Formula  Space group  System  Method  Remark  Result  measured
SnGeC2Si8  Cm  -  DFT-PBE  -  E_form 0.3 eV per atom  -
K2S  Fm-3m  (111) surface, 17.0 Å film  DFT-PBEsol  -  E_vac − E_VBM 3.3 eV  -
TiNbAl6  Cmmm  neutral Ti vacancy, 32-atom cell  DFT-PBEsol  -  average displacement of first-nearest-neighbor atoms away from the defect site -0.007 angstrom; largest displacement magnitude among host-lattice atoms 0.121 angstrom  -
FeAl  Pm-3m, #221  -  DFT-PBEsol  -  magnetic moment 0.4 μ_B/atom  -
GaInO3  R32, #155  -  DFT-PBEsol  -  atomic volume 11 Å³/atom  GaInO3 (P63/mmc): volume 11.42 Å³/atom (diffraction)
ordered Mg0.25Zn0.75O(010)  Cm, #8  4.9 Å thick layer  HSE06@PBE  -  EA 3.6 eV  -
ZnP2O6  C2/c  (001) surface, 4.7 Å film  PET-OMat-S (machine-learned potential)  -  E_surf 0.8 J/m2  -
ordered Ga0.5Al0.5  R-3m, #166  Sn_Ga defect, with 25% tin  DFT-PBE  doubtful  c-axis lattice parameter 14.52 angstrom; volume change per atom 7.996 %  -
HfTiNbN3  C2, #5  -  DFT-PBEsol  -  computed energy band gap 0.0 eV  -
D022-TiGa3  -  -  DFT-PBEsol  -  computed energy band gap 0.0 eV  band gap 0 eV (tetragonal, a metal, no gap)
AgCrTe2  R3m  neutral Te-on-Cr antisite, 28-atom cell, from the pure elements  DFT-PBE  -  ΔE_f 1.4 eV  -
KCrSb2S7  C2, #5  -  DFT-PBEsol  doubtful  electron band mass 0.30 m0  -
HfSe2  -  V_Hf⁰ defect in a sheet, simulation box of 36 atoms  DFT-PBEsol  -  electron work function 6.0 eV  -
ordered Mo0.5W0.5O3  P4mm, #99  V_W⁰ defect, simulation box of 32 atoms  DFT-PBEsol  -  computed maximum bandgap in the neighbourhood of the Fermi energy 1.649 eV; computed E_gap (HOMO-LUMO) 0.000 eV  -
Tl2SnCl6  Fm-3m  -  PET-MAD-S 1.6 (machine-learned potential)  -  atomic volume 28 Å³/atom  volume 27.53 Å³/atom (diffraction)
SnSi2Ge3  I-4m2, #119  Sb_Sn defect, substitution level 1/5  DFT-PBE  -  substitution energy 0.5 eV  -